Simulation summary

* NbTa₂Na₃O₉ (Cmmm, No. 65): SevenNet-l3i5 (machine-learned potential) volume per atom 12.7 Å^3/atom
* In4NAs2P (R3m): DFT-HSE06 volume per atom 24.3 Å^3/atom
* CoLuBN (P4/nmm, No. 129): r²SCAN+rVV10 volume per atom 10.6 Å^3/atom
* hexagonal titanium diboride: HSEsol+SOC volume per atom 8.3 Å^3/atom; vs experiment: volume 8.59 Å³/atom (diffraction)